| compound | space group | system | functional | remark | V/N [A^3/atom] | experimental value |
|---|---|---|---|---|---|---|
| HfTi3CN2 | Imm2 | - | MACE-MPA-0 (machine-learned potential) | - | 11.8 | - |
| La2Pb2S3OCl2 | Pm | - | GGA-PBEsol | - | 29.3 | - |
| Ga4InN5 | Immm | - | PBE0 | - | 10.0 | - |
| Cu2HfP2 | No. 164 | under an applied pressure of 8 GPa | r2SCAN-L | - | 14.5 | - |
| moganite (silica) | No. 15 | - | rigid-ion Morse (force field) | doubtful | 12.1 | volume = 12.67 Å³/atom (298 K, diffraction) |
| MnCo2InGa2 | No. 139 | - | GGA-PBEsol | - | 13.1 | - |
| CrCo3 | Pm-3m | - | PET-OMat-S (machine-learned potential) | - | 10.7 | - |
| In2Ga3As4Sb | No. 160 | (0001) biaxial strain, ε = -1% | PET-OMAD-S (machine-learned potential) | - | 25.7 | - |
| ordered Ba0.5Ca0.5F | No. 166 | uniaxial strain ε = -0.8% along [11-20] | HSE | - | 26.5 | - |
| ZrTi2CuIn2 | No. 139 | - | r²SCAN | - | 18.3 | - |
| BaMgPd2Ag2 | No. 164 | - | PET-OMAD-S (machine-learned potential) | - | 22.0 | - |
| PbZnBr2I2 | No. 12 | - | HSE06+D3(BJ) | - | 32.1 | - |
| HfV2S4 | No. 74 | - | GGA-PBEsol | - | 16.5 | - |
| B3 beryllium sulfide | - | (111) biaxial strain, ε = -2% | r²SCAN | - | 14.0 | - |
| WMoS3Te | No. 156 | - | rVV10 | - | 20.3 | - |
| AlSc4InN6 | No. 156 | - | r²SCAN | - | 11.1 | - |